1. Ag1 Bi2 Cu2 Ni3 [Pmm2]: PBE computed band gap 0.00 eV
2. Ge1 Mn1 S2 [C2/m], -0.5% (001) biaxial strain: HSE06 computed band gap 1.34 eV
3. Ge1 O1 [Cmc2_1], under an applied pressure of 4 GPa: HSE06 computed band gap 2.36 eV
4. Al3 Ga3 N2 P4 [Cm], -0.8% (010) biaxial strain: LDA computed band gap 0.00 eV
5. As1 In3 P2 [Pmm2], +2% biaxial strain parallel to (001), zero out-of-plane strain: PBE0 computed band gap 1.36 eV
6. Mg2 S1 Te3 Zn2 [Pm], +0.8% (001) biaxial strain: HSE06@PBE computed band gap 1.38 eV
7. Bi1 Cs2 F6 Na1 [Fm-3m]: HSE06 computed band gap 6.44 eV
8. Lu1 O6 Pb2 Ta1 [R3], fixed LaPb2TaO6 cell: LDA computed band gap 2.21 eV
9. ordered SnS0.5Se0.5 [Pmn2_1]: rev-vdW-DF2 computed band gap 0.58 eV
10. Ni1 O1, 2D sheet, +1.5% in-plane biaxial strain: PBEsol computed band gap 0.00 eV
11. matlockite (PbFCl) [P4/nmm], -2.25% biaxial strain in the (001) plane: GW (G0W0@LDA) computed band gap 5.21 eV [observed: unstrained PbFCl (P4/nmm): optical gap 4.59 eV (single crystal, transmission edge)]
12. Ti [Fm-3m], -0.8% uniaxial strain along [110]: r²SCAN computed band gap 0.00 eV [observed: unstrained Ti (P63/mmc): band gap 0 eV (a metal, no gap)]
13. cubic CsPbBr3: HSE06+D3(BJ) computed band gap 2.40 eV
14. AlPO4 [I-4]: LDA computed band gap 6.07 eV [observed: AlPO4 (phase not stated): optical gap 8.1 eV]
15. Fe1 Mn1 Se2 [P-3m1], uniaxial strain ε = -1.6% along [0001]: PBE computed band gap 0.00 eV
16. O1 S3 Tl2 Y2 [Pm]: r²SCAN+rVV10 computed band gap 1.57 eV